Computed values

Q: What does PBE give for PbSiC2 (space group P3m1, #156)?
A: The theoretical density is 7.457 g/cm3, the ⟨d_NN⟩ is 2.025 angstrom, the unit-cell edge length a is 3.422 angstrom, the c is 17.08 angstrom and the average distance from the Pb site to its 4 nearest neighbors is 2.215 angstrom.

Task: estimate the PBE result for CuZnInSb2 (space group Pmmm, #47).
Answer: theoretical density 6.840 g/cm3, ⟨d_NN⟩ 2.765 angstrom and unit-cell edge length a 3.138 angstrom

Q: What does PBEsol give for zinc blende aluminum arsenide (biaxially strained by -3% in the (110) plane)?
A: The theoretical density is 3.840 g/cm3, the ⟨d_NN⟩ is 2.415 angstrom, the minimum first-shell coordination distance d_min of Al is 2.415 angstrom, the longest Al–X distance (X = first-shell neighbor) is 2.444 angstrom and the lattice strain Δd/d_0 of the (110) planes is 2.178 %.
In experiments on unstrained AlAs (zincblende, F-43m), the density is 3.76 g/cm³ (calculated from lattice parameter).

Task: estimate the PBE result for CdHg4STe4 (space group Imm2).
Answer: theoretical density 7.049 g/cm3, ⟨d_NN⟩ 2.762 angstrom, unit-cell edge length a 4.598 angstrom, b-axis lattice constant 23.02 angstrom, c 6.486 angstrom and average distance from the Hg site to its 4 nearest neighbors 2.835 angstrom

Task: estimate the PBE result for Cr2NiO3 (space group P-3m1, #164).
Answer: theoretical density 5.898 g/cm3, ⟨d_NN⟩ 2.099 angstrom, unit-cell edge length a 3.083 angstrom, c 7.203 angstrom and average distance from the Cr site to its 6 nearest neighbors 2.099 angstrom

Q: What does PBEsol give for YSc2AlN4 (space group C2/m, #12)?
A: The theoretical density is 4.775 g/cm3, the ⟨d_NN⟩ is 2.191 angstrom, the unit-cell edge length a is 10.52 angstrom, the b-axis lattice constant is 3.171 angstrom, the c is 5.532 angstrom and the lattice angle β of the conventional cell is 99.44 deg.

Q: What does r2SCAN give for Pd4Pt2Si3 (space group Amm2, #38)?
A: The theoretical density is 11.57 g/cm3, the ⟨d_NN⟩ is 2.445 angstrom, the unit-cell edge length a is 3.612 angstrom, the b-axis lattice constant is 11.18 angstrom, the c is 6.401 angstrom and the average distance from the Pt site to its 11 nearest neighbors is 2.726 angstrom.

Q: What does LDA give for Ti3InN4 (space group Pm-3m, #221)?
A: The theoretical density is 6.566 g/cm3, the ⟨d_NN⟩ is 2.150 angstrom, the unit-cell edge length a is 4.300 angstrom and the average distance from the Ti site to its 6 nearest neighbors is 2.150 angstrom.

Task: estimate the PBEsol result for ordered SnSe0.5Te0.5 (space group R-3m, #166).
Answer: theoretical density 6.484 g/cm3, ⟨d_NN⟩ 3.019 angstrom, unit-cell edge length a 4.323 angstrom, c 21.08 angstrom and average distance from the Sn site to its 6 nearest neighbors 3.054 angstrom

Q: What does PBE give for hexagonal lanthanum chloride?
A: The theoretical density is 3.732 g/cm3, the ⟨d_NN⟩ is 2.957 angstrom, the unit-cell edge length a is 7.592 angstrom, the c is 4.372 angstrom and the average distance from the Cl site to its 11 nearest neighbors is 3.314 angstrom.
Measurements on it find a density of 3.84 g/cm³ (anhydrous, given as relative density) and a = 7.48, c = 4.36 Å (hexagonal).

Q: What does rev-vdW-DF2 give for B2CO (space group P3m1, #156)?
A: The theoretical density is 2.762 g/cm3, the ⟨d_NN⟩ is 1.571 angstrom, the unit-cell edge length a is 2.616 angstrom, the c is 5.032 angstrom and the average distance from the O site to its 3 nearest neighbors is 1.619 angstrom.

Q: What does PBE give for ThCr2Si2-type SrCo2P2?
A: The theoretical density is 5.337 g/cm3, the ⟨d_NN⟩ is 2.411 angstrom, the unit-cell edge length a is 3.789 angstrom, the c is 11.59 angstrom and the average distance from the Sr site to its 22 nearest neighbors is 3.480 angstrom.
Experimentally, SrCo2P2 (I4/mmm) has a = 3.776, c = 11.625 Å (synchrotron powder X-ray diffraction at 10 K).

Task: estimate the r2SCAN result for Hf2ZrC3 (space group C2/m, #12).
Answer: theoretical density 10.59 g/cm3 and ⟨d_NN⟩ 2.325 angstrom

Q: What does r2SCAN give for trigonal magnesium arsenide?
A: The theoretical density is 3.494 g/cm3, the ⟨d_NN⟩ is 2.663 angstrom, the unit-cell edge length a is 4.261 angstrom, the c is 6.735 angstrom and the average distance from the As site to its 7 nearest neighbors is 2.758 angstrom.
As measured, Mg3As2 (P-3m1) has a = 4.26, c = 6.738 Å (hexagonal high-temperature modification). As measured, Mg3As2 (D5_3, Ia-3) has a density of 3.165 g/cm³.

Task: estimate the PBE+D3(BJ) result for HfSSe (space group R3m).
Answer: theoretical density 7.050 g/cm3, ⟨d_NN⟩ 2.600 angstrom, unit-cell edge length a 3.568 angstrom, c 18.55 angstrom and average distance from the Hf site to its 6 nearest neighbors 2.624 angstrom

Q: What does PBE give for ordered MnSe0.5Te0.5 (space group P-6m2, #187)?
A: The theoretical density is 6.166 g/cm3, the ⟨d_NN⟩ is 2.741 angstrom, the unit-cell edge length a is 3.931 angstrom, the c is 6.368 angstrom and the average distance from the Se site to its 6 nearest neighbors is 2.709 angstrom.

Q: What does PBE give for Ta2WGe6 (space group C222, #21)?
A: The theoretical density is 11.24 g/cm3, the ⟨d_NN⟩ is 2.661 angstrom, the unit-cell edge length a is 4.958 angstrom, the b-axis lattice constant is 8.656 angstrom, the c is 6.757 angstrom and the average distance from the Ta site to its 10 nearest neighbors is 2.799 angstrom.

Q: What does PBEsol give for ScGaSb2 (space group R-3m, #166)?
A: The theoretical density is 6.210 g/cm3, the ⟨d_NN⟩ is 2.878 angstrom, the unit-cell edge length a is 3.882 angstrom, the c is 22.02 angstrom and the average distance from the Sb site to its 6 nearest neighbors is 2.897 angstrom.

Task: estimate the r2SCAN result for Na3Bi (space group Fm-3m).
Answer: theoretical density 4.199 g/cm3, ⟨d_NN⟩ 3.293 angstrom, unit-cell edge length a 7.604 angstrom and average distance from the Na site to its 8 nearest neighbors 3.293 angstrom
When Na3Bi (hexagonal, P63/mmc) is measured, the density is 3.7 g/cm³ (calculated density).

Task: estimate the PBE result for CoAg (space group R-3m, #166).
Answer: theoretical density 9.508 g/cm3, ⟨d_NN⟩ 2.718 angstrom, unit-cell edge length a 2.718 angstrom, c 13.66 angstrom and minimum pair distance r_min around Ag sites 2.718 angstrom

Task: estimate the PBE result for CuFeRh2F12 (space group P-1, #2).
Answer: theoretical density 4.456 g/cm3, ⟨d_NN⟩ 1.956 angstrom, unit-cell edge length a 5.118 angstrom, b-axis lattice constant 5.426 angstrom, c 8.848 angstrom and average distance from the Rh site to its 6 nearest neighbors 1.966 angstrom

Task: estimate the PBE result for Cd2ZnSe3 (space group I-4m2, #119).
Answer: theoretical density 5.281 g/cm3, ⟨d_NN⟩ 2.593 angstrom, unit-cell edge length a 4.259 angstrom, c 18.28 angstrom and average distance from the Se site to its 4 nearest neighbors 2.620 angstrom

Task: estimate the PBE result for ordered HgS0.5Se0.25Te0.25 (space group P3m1, #156).
Answer: theoretical density 7.336 g/cm3, ⟨d_NN⟩ 2.659 angstrom, unit-cell edge length a 4.406 angstrom and average distance from the Hg site to its 4 nearest neighbors 2.705 angstrom

Task: estimate the PBEsol result for ScIn3B3 (space group R3m, #160).
Answer: theoretical density 4.929 g/cm3, ⟨d_NN⟩ 2.017 angstrom, unit-cell edge length a 8.629 angstrom, c 6.611 angstrom and average distance from the In site to its 3 nearest neighbors 2.370 angstrom